DFT results

With MN15-L, we obtain for Ba₂Ag₄In₃Ga in P4̄m2 (+1% uniaxial strain along [110]) a DOS within ~0.2 eV of EF of 0.701 states/eV per atom.

Calculations on Zn₄HgSeTe₄ in P1 with hybrid DFT (HSE06) yield a lattice constant a of 6.140 angstrom, a lattice parameter b of 7.500 angstrom, a lattice parameter c of 7.515 angstrom, a D_calc of 6.049 g/cm³, an average nearest-neighbor distance ⟨dNN⟩ of 2.591 angstrom and a minimum first-shell distance around Te of 2.647 angstrom.

Calculations on Pb2SeS in P4/mmm with PET-OMAD-S (machine-learned potential) yield a formation enthalpy of -0.53 eV per atom.

With DFT (r2SCAN), we obtain for Hf₂PtGe in P2₁/m a DOS within ~0.2 eV of EF of 0.547 states/eV per atom.

With PET-MAD-S 1.6 (machine-learned potential), we obtain for CsNaMgPb in Ama2 a formation enthalpy of -0.13 eV per atom.

Calculations on ScRuZn₅ in P4/mmm (+1.2% biaxial strain in the (001) plane) with DFT (r2SCAN) yield a lattice constant a of 4.391 angstrom, a lattice parameter c of 6.067 angstrom, a D_calc of 6.712 g/cm³, an average nearest-neighbor distance ⟨dNN⟩ of 2.616 angstrom, a minimum first-shell distance around Sc of 2.817 angstrom and a strain component in the direction normal to (001) of -1.683 %.

With DFT-PBEsol, we obtain for Ba₂ScAl₃O₈ in P3 (remark: without LO-TO splitting) a highest Γ-point phonon frequency of 950 cm⁻¹.

Calculations on UGa3 in P4/mmm with DFT (LDA) (remark: not the ground state) yield a DOS within ~0.4 eV of EF of 1.747 states/eV per atom and a highest spin magnetic moment among all atomic sites of 0.938 μ_B. In experiments on UGa3 (Pm-3m), the ordered moment is 0.74 μB (for U, neutron diffraction).

With DFT-PBEsol, we obtain for Li₄NCl in R3̄m (+1.5% biaxial strain in the (10-10) plane) an average volume per atom of 12.6 Å3/atom.

With TPSS, we obtain for KAu₂P in I4̄2d (+0.75% biaxial strain in the (001) plane) (remark: doubtful) an average volume per atom of 31.8 Å3/atom.

With PET-MAD-S 1.6 (machine-learned potential), we obtain for Rb₂Pb₂PAs in P3m1 (remark: without LO-TO splitting) a highest Γ-point phonon frequency of 252 cm⁻¹.

Calculations on LuPo in Fm3̄m with hybrid DFT (HSE06) yield a calculated band gap Eg of 0.00 eV.

Calculations on In₂Ni₃As in R3̄m with AM05 (remark: doubtful: it includes the strain energy of another functional's geometry) yield a formation enthalpy of -0.12 eV per atom.

With DFT (r2SCAN), we obtain for Ag₂PdSn in P3m1 a D_calc of 9.826 g/cm³, an average nearest-neighbor distance ⟨dNN⟩ of 2.778 angstrom, a lattice constant a of 3.116 angstrom, a lattice parameter c of 8.858 angstrom and a ⟨d⟩ from the Pd site to its 12 NNs of 2.944 angstrom.

With DFT-PBEsol, we obtain for Li₄PtO₄ in I4/m (remark: doubtful: the cell is unstable against strain in DFT) an elastic stiffness constant C44 of 35.05 GPa and a ν_VRH of 0.325.

With DFT (r2SCAN), we obtain for PbSn2Te3 in P-3m1 a formation enthalpy of -0.34 eV per atom.